Calculated properties

NiCu4 in R-3m by EAM (force field) => atomic volume 12 Å³/atom
hexagonal ordered Zr₀.₅Ti₀.₅N in P6̄m2, #187, V_Zr[0], calculated in a cell of 36 atoms by PBE => mean density of states in a window of roughly ±0.4 eV centred on EF 0.311 states/eV per atom
PtCu2 in I4/mmm by LDA => mean density of states in a window of roughly ±0.2 eV centred on EF 0.369 states/eV per atom, average vF 7.978 10⁵ m/s
tetragonal yttrium scandium nitride YSc₄N₅ (110) surface in I4/m, #87, thickness t = 15.3 Å by PBE (remark: doubtful: it includes the strain energy of another functional's geometry) => surface formation energy 1.8 J m-2
ordered CrI₀.₅ClBr₁.₅, two-dimensional crystal by r2SCAN (remark: doubtful) => direction-averaged hole mass mh (harmonic mean) 6.024 m_e
orthorhombic B₅P₃As₂ in Imm2, #44 by PBEsol => bulk modulus 158 GPa
tetragonal sodium zinc phosphide NaZnP (100) surface in P4/nmm, #129, thickness t = 10.0 Å by HSEsol => calculated minimum direct band gap 1.288 eV
rhombohedral iron oxide Fe₂O₃ in R3̄c, #167 by PET-OMat-S (machine-learned potential) => atomic volume 11 Å³/atom [observed: Fe2O3 (C2/c): volume = 10.07 Å³/atom (293 K, diffraction)]
orthorhombic TiGeSi (110) surface in F222, #22, thickness t = 8.4 Å by PBEsol => surface formation energy 2.1 J m-2
triclinic NaTlSb₂Te₄ in P1̄, #2, Tl_Te[0] (next to 2 Na, 3 Sb and 1 Tl), calculated in a cell of 32 atoms by HSE06 (remark: doubtful) => net magnetic moment of the simulation cell (spin only) 1 μB
C15 LuFe2 in Fd-3m, Sc substituting for Lu, 12.5% Sc by PBE => mean density of states in a window of roughly ±0.4 eV centred on EF 0.927 states/eV per atom, spin polarization P close to the Fermi level -8.03 %, net magnetic moment of the simulation cell (spin only) 24.19 μB, max. atomic spin moment ms 1.798 μB
CaGaGeH in P3m1 by PW91 => atomic volume 18 Å³/atom [observed: volume = 17.90 Å³/atom (diffraction)]
Nb₂CAs MAX phase in P6₃/mmc, #194 by r2SCAN => unit-cell edge length a 3.343 Å, lattice constant c 11.88 Å [observed: a = 3.31, c = 11.9 Å (MAX phase)]
monoclinic MgSiO₃ (100) surface in C2/m, #12, thickness t = 15.5 Å by rigid-ion Morse (force field) => surface formation energy 1.2 J m-2
trigonal iron cobalt nickel silicide Fe₂Co₆NiSi₃ in P3̄m1, #164, Ge_Si (14-fold site), Ge doping level: 16.7% by PBEsol => unit-cell edge length a 3.917 Å, lattice constant c 9.626 Å, mean distance between the dopant and its 14 nearest neighbours 2.584 Å, change in average atomic volume 0.867 %
monoclinic bismuth arsenide BiAs (100) surface in C2/m, #12, thickness t = 14.4 Å by PBE => vacuum work function 4.2 eV